Simulation summary

ZrPd2 [I4/mmm], neutral Pd-on-Zr antisite, 27-atom cell by DFT (PBEsol) -> average outward relaxation of the first-neighbor shell around the defect 0.018 angstrom, max. displacement of host atoms 0.339 angstrom
RuRhCo₂Ni [Cm, no. 8] by r2SCAN meta-GGA -> DOS near EF (about ±0.4 eV) 1.134 states/eV per atom, spin polarization near the Fermi level -15.43 %, largest single-site spin moment (m_max) 2.031 Bohr magnetons, formation energy referenced to the Cm phases of RuRhCo₃ and RuRhNi₃ 2.099 meV/atom
BaMg2Au [R3m], (11-20) surface, 7.2 Å film by r2SCAN meta-GGA -> DOS near EF (about ±0.2 eV) 0.594 states/eV per atom
SrMg3ZnO5 [Cm] by DFT-LDA (remark: doubtful: it includes the strain energy of another functional's geometry) -> ΔEf -2.77 eV atom⁻¹
Sc₂FeAg [P4/mmm, no. 123], (110) surface plane, d_slab = 6.6 Å by r2SCAN meta-GGA (remark: doubtful) -> surface energy per unit area 1.67 J/m²
V₅MnRu₄ [P4/mmm, no. 123] by SevenNet-0 (machine-learned potential) (remark: without LO-TO splitting) -> top zone-centre optical mode 266 1/cm
Mg₄Rh₂AuCu [R-3m, no. 166], V_Mg⁰ defect (14-fold site), 32 atoms/cell by r2SCAN+SOC -> DOS near EF (about ±0.4 eV) 0.349 states/eV per atom
TeO3 [R-3c] by DD-r2SCANH -> calculated maximum bandgap in the neighbourhood of the Fermi energy 3.636 eV, calculated electronic gap between occupied and empty levels 3.636 eV; vs experiment: band gap = 3.25 eV (VF3-type rhombohedral (phase I, beta-TeO3), powder)